BaNiIn4 [Cmcm, #63]
functional: r2SCAN
cell volume per atom: 24.9 Å³/atom

Mg3NbPd12 [P4/mmm, #123]
functional: r2SCAN
cell volume per atom: 15.2 Å³/atom

RbKNa2Br4 [P2/m, #10]
functional: r2SCAN+rVV10
cell volume per atom: 31.2 Å³/atom

Mn3FeS6 [R-3]
functional: r2SCAN
cell volume per atom: 17.7 Å³/atom

Ag3In2SbSe6 [P-3m1, #164]
functional: r2SCAN
cell volume per atom: 22.9 Å³/atom

Ir2AgB2 [I4/mmm, #139]
functional: r2SCAN
cell volume per atom: 12.1 Å³/atom

AgCuCd2F8 [P-1, #2]
functional: r2SCAN+U
cell volume per atom: 12.9 Å³/atom

Rb2ZnO2 [Ibam, #72]
functional: r2SCAN
cell volume per atom: 18.8 Å³/atom
measured: Rb2ZnO2 (P21/c): volume 21.15 Å³/atom (diffraction)

BaRh2In9 [P6/mmm, #191]
functional: r2SCAN
cell volume per atom: 24.6 Å³/atom

La6Sn2N [Fm-3m, #225]
functional: r2SCAN
cell volume per atom: 29.8 Å³/atom

YIn2Sn [I-4m2, #119]
functional: r2SCAN
cell volume per atom: 25.0 Å³/atom

PuP2IO8 [C2/m]
functional: r2SCAN
cell volume per atom: 19.2 Å³/atom

ScZnGa4 [Immm]
functional: r2SCAN
cell volume per atom: 16.9 Å³/atom

Rb4NaMn3Br12 [Im-3m, #229]
functional: r2SCAN+U+rVV10
cell volume per atom: 30.5 Å³/atom

Ba6Pd2I3Br [C2/m, #12]
functional: r2SCAN+rVV10
cell volume per atom: 40.1 Å³/atom

K5EuMo4O16 [P2/m, #10]
functional: r2SCAN
cell volume per atom: 16.7 Å³/atom

LiPb2YSe4 [P2/m, #10]
functional: r2SCAN+rVV10
cell volume per atom: 26.0 Å³/atom

W2Mo5 [C2/m]
functional: r2SCAN
cell volume per atom: 15.7 Å³/atom

CeOsGeH2 [Cmcm, #63]
functional: r2SCAN
cell volume per atom: 12.9 Å³/atom

SrLaAgSi3 [Fmmm, #69]
functional: r2SCAN
cell volume per atom: 23.2 Å³/atom

Ba2PdGa3Ge4 [P-4m2, #115]
functional: r2SCAN
cell volume per atom: 22.3 Å³/atom

Co(PO4)(OH) [P-1]
functional: r2SCAN+U
cell volume per atom: 9.5 Å³/atom

CdB12H12 [Cc]
functional: r2SCAN+rVV10
cell volume per atom: 8.8 Å³/atom

Sr4ZnGa [P4/mmm]
functional: r2SCAN+rVV10
cell volume per atom: 36.7 Å³/atom

BaAuInGa2 [Imm2, #44]
functional: r2SCAN
cell volume per atom: 24.3 Å³/atom

RbAgCeBr5 [C2/c]
functional: r2SCAN+U
cell volume per atom: 38.5 Å³/atom

Li2EuPb [Fm-3m]
functional: r2SCAN
cell volume per atom: 22.6 Å³/atom

NiPt2Au [P4mm, #99]
functional: r2SCAN
cell volume per atom: 14.7 Å³/atom

La2CeSi2 [P4/mbm, #127]
functional: r2SCAN
cell volume per atom: 27.6 Å³/atom

KF4 [P4/mbm, #127]
functional: r2SCAN
cell volume per atom: 16.4 Å³/atom

HfRh4Zn2Ga [P4/mmm, #123]
functional: r2SCAN
cell volume per atom: 14.2 Å³/atom

C9H10N4O2S [P-1, #2]
functional: r2SCAN+rVV10
cell volume per atom: 9.5 Å³/atom